We ran r2SCAN+U on FeOs2O6 (P42/mnm, no. 136) and found that its V/N is 11 A^3/atom.
We ran r2SCAN on Gd3CoAl3Ge2 (P-62m, no. 189) and found that its V/N is 20 A^3/atom.
When CsCrI3 (Pnnm, no. 58) is calculated with r2SCAN+rVV10, the V/N is 39 A^3/atom.
When ZnIr2S4 (Fd-3m, no. 227) is calculated with r2SCAN+rVV10, the V/N is 18 A^3/atom.
When CsVOF3 (Pbam, no. 55) is calculated with r2SCAN+U, the V/N is 17 A^3/atom. In the lab, CsVOF3 (Pbam) shows a volume of 17.16 Å³/atom (150 K, diffraction).
When MnVO4 (C2/c, no. 15) is calculated with r2SCAN+U+rVV10, the V/N is 12 A^3/atom.
When CsReCl4 (P4/mmm, no. 123) is calculated with r2SCAN+rVV10, the V/N is 38 A^3/atom.
When LiVCl3 (P6322, no. 182) is calculated with r2SCAN+U+rVV10, the V/N is 20 A^3/atom.
When CsBa2Br5 (P21/c, no. 14) is calculated with HSEsol, the V/N is 37 A^3/atom. Measurements on it find a volume of 37.36 Å³/atom (diffraction).
We ran r2SCAN0 on LiBF4 (I-42m, no. 121) and found that its V/N is 10 A^3/atom. As measured, LiBF4 (P3121) has a volume of 12.67 Å³/atom (200 K, diffraction).
When SrMo6S8 (R-3, no. 148) is calculated with PBE, the V/N is 19 A^3/atom. Experimentally, it has a volume of 18.81 Å³/atom (diffraction).
When RbTi2O3N (P-1, no. 2) is calculated with r2SCAN+rVV10, the V/N is 15 A^3/atom.
When CrCo (P4/mmm) is calculated with PBE, the V/N is 11 A^3/atom.
We ran PBE on K3TbF6 (P21/c) and found that its V/N is 20 A^3/atom.
When LiTaMoO6 (Cm, no. 8) is calculated with r2SCAN, the V/N is 12 A^3/atom.
We ran r2SCAN on CaAl2Si2O8 (P42nm, no. 102) and found that its V/N is 14 A^3/atom. When CaAl2Si2O8 (P-1) is measured, the volume is 12.85 Å³/atom (diffraction).
When Gd3CrO5Te (P4mm) is calculated with r2SCAN+U, the V/N is 16 A^3/atom.
When InCrF3 (P3121, no. 152) is calculated with r2SCAN+U+rVV10, the V/N is 15 A^3/atom.
We ran r2SCAN+U on CsCoO2 (Cmce, no. 64) and found that its V/N is 19 A^3/atom.
We ran r2SCAN on RbRuTeO6 (Imma, no. 74) and found that its V/N is 14 A^3/atom.
When zinc-blende CrAs is calculated with r2SCAN, the V/N is 22 A^3/atom. As measured, CrAs (Pnma) has a volume of 15.57 Å³/atom (diffraction).
We ran r2SCAN+U on Li3CrO4 (P-43m, no. 215) and found that its V/N is 16 A^3/atom.
When FeMoO4 (I-4m2, no. 119) is calculated with r2SCAN+U, the V/N is 26 A^3/atom.
When PbTa2S3 (P-6m2, no. 187) is calculated with r2SCAN, the V/N is 20 A^3/atom.
We ran PBE on CsNaSe (P213) and found that its V/N is 39 A^3/atom. Experimentally, CsNaSe (P4/nmm) has a volume of 33.56 Å³/atom (diffraction).
When GdBiFe2O6 (Pmc21, no. 26) is calculated with r2SCAN+U, the V/N is 12 A^3/atom.
When FeH3 (Pm-3m, no. 221) is calculated with r2SCAN, the V/N is 5 A^3/atom.
When Ca4FeO5 (Cm, no. 8) is calculated with r2SCAN+U, the V/N is 13 A^3/atom.
When RbSrF3 (P21/m) is calculated with r2SCAN, the V/N is 22 A^3/atom.
When K2HgSe2 (C2/m, no. 12) is calculated with r2SCAN+rVV10, the V/N is 35 A^3/atom.
We ran r2SCAN on Pb3Tm4O9 (R3, no. 146) and found that its V/N is 16 A^3/atom.
We ran r2SCAN on Ni3Fe2GeO8 (R3m, no. 160) and found that its V/N is 10 A^3/atom.